formula  symmetry  case  method  remark  result  experiment
sodium nitrite (NaNO2)  No. 44  (100) slab, 5.3 Å thick layer  LAK  doubtful: it includes the strain energy of another functional's geometry  surface energy 0.33 J/m2  -
ordered InTe0.5Se0.25S0.25  No. 6  two-dimensional crystal, 1 ML  r2SCAN+SOC  -  computed energy gap 1.69 eV  -
C40 tantalum disilicide  No. 181  (0001) slab, 8.7 Å thick layer  PBEsol  -  E_vac − E_F 4.25 eV  TaSi2 (P6222): work function = 4.71 eV (298 K)
ZrTi2N3  No. 15  -  MACE-MPA-0 (machine-learned potential)  -  volume per atom 10.6 Å³/atom  -
ordered FeSn0.5Ge0.5  No. 187  -  PBEsol  -  volume per atom 15.4 Å³/atom  -
alpha-LiAlO2  R-3m  (11-20) surface, 8.5 Å film  HSE06@PBE  -  electron affinity 2.04 eV  -
Fe5CoPt2Ni2  Pmm2  -  EAM (force field)  -  arithmetic mean of the Voigt and Reuss shear moduli 45.41 GPa; VRH Young's modulus 124.4 GPa  -
GaAlS3  C2/m  (100) surface, 7.6 Å film  revPBE  -  computed smallest valence-to-conduction band gap at the same k-point 1.019 eV  -
ordered Mg0.6Zn0.4O  No. 71  In substitutional on Zn, sublattice concentration 1/10  PET-OMat-S (machine-learned potential)  -  substitution energy 1.45 eV  -
Hf4TiS2Se8  P3m1  neutral Ti-on-Hf antisite (site 1 of 4), 45-atom cell  PBE  doubtful  near-Fermi-level density of states (DOS, window half-width ≈ 0.4 eV) 0.141 states/eV per atom  -
gallium arsenide (GaAs)  -  neutral interstitial Li, 32-atom cell, Ga-rich growth conditions  r2SCAN  doubtful  ΔE_f 0.51 eV  -
LaMnRuSi2  No. 119  -  PBEsol  -  volume per atom 17.0 Å³/atom  -
CsCl-type potassium chloride  -  (110) slab, 10.6 Å thick layer  PBE0@PBE  -  electron affinity 0.72 eV  KCl (Fm-3m): electron affinity = 0.6 eV (published photoelectric threshold minus luminescence-excitation gap)
orthorhombic arsenic  -  Si substitutional, sublattice concentration 1/24  PBE+D3(BJ)  -  near-Fermi-level density of states (DOS, window half-width ≈ 0.4 eV) 0.170 states/eV per atom  -
tantalum hemicarbide (Ta2C)  No. 140  -  r2SCAN  -  near-Fermi-level density of states (DOS, window half-width ≈ 0.4 eV) 0.446 states/eV per atom  -
ordered Ge0.5SiSn0.5C  No. 8  -  PBEsol  -  volume per atom 15.0 Å³/atom  -
rock-salt MgS  Fm-3m  (001) surface, 7.8 Å film  PBEsol  -  ionization potential (IP) 5.58 eV  -
ordered TiGa0.5Al0.5  No. 47  -  PBE  -  polycrystalline transverse sound velocity 3.715 km s⁻¹; Debye temperature Θ_D from the average sound velocity 487.4 K  -
defect chalcopyrite cadmium indium selenide  -  -  SevenNet-l3i5 (machine-learned potential)  -  formation energy per atom -0.59 eV atom⁻¹  -
24R-SiC  R3m  B substituting for C (site 5 of 8), 12.5% B  PBEsol  -  a-axis lattice constant 3.085 Å; c 61.69 Å; average distance from the dopant site to its 4 nearest neighbors 2.010 Å; ΔV_atom/V_atom 2.509 %  -
wurtzite magnesium oxide  No. 186  neutral interstitial Mg, supercell size: 36 atoms  PBE  -  computed maximum gap around the Fermi energy 3.027 eV; computed energy separation between the highest filled and lowest empty states 0.000 eV  undoped MgO (phase not stated): band gap = 7.8 eV (bulk value, approximate)
VCoSi  Pnma  (100) surface, 8.8 Å film  PBEsol  -  mean NN distance 2.306 Å; geometric slab thickness excluding atomic radii 8.618 Å; min. internuclear distance 2.209 Å  -
Zn2NCl  No. 160  two-dimensional crystal, 1 ML  LDA  doubtful  electron affinity 3.98 eV  -
Co2AgCu  No. 1  -  MACE-MPA-0 (machine-learned potential)  -  volume per atom 13.1 Å³/atom  -
L10 NiFe  No. 123  (110) slab, 8.7 Å thick layer  RPBE  -  near-Fermi-level density of states (DOS, window half-width ≈ 0.2 eV) 0.841 states/eV per atom; spin polarization near the Fermi level -60.90 %; largest single-site spin moment (m_max) 2.922 Bohr magnetons  -
NbV  Cmmm  -  PBE  -  volume per atom 15.9 Å³/atom  -
ordered Sn0.2Si0.8C  No. 156  neutral Sn on the Si site (site 4 of 4), supercell size: 30 atoms  HSE06  -  computed maximum gap around the Fermi energy 1.418 eV; computed energy separation between the highest filled and lowest empty states 1.418 eV  -
AlNbO4  Pbcn  -  PBEsol  -  formation energy per atom -2.88 eV atom⁻¹  -
GeSnSiN4  No. 24  -  PBEsol  -  m_e* 0.24 m0  -
TaNb3C4  Pmm2  V substituting for Ta, 1 in 4  PBEsol  -  substitution energy 0.62 eV  -
beta-germanium nitride  -  (0001) slab, 7.7 Å thick layer  HSE06@PBE  -  electron affinity 4.75 eV  -
tungsten (W)  -  (111) slab, 15.6 Å thick layer  RPBE  doubtful: it includes the strain energy of another functional's geometry  surface energy 3.49 J/m2  W (Im-3m): mean surface energy = 2.9 J/m²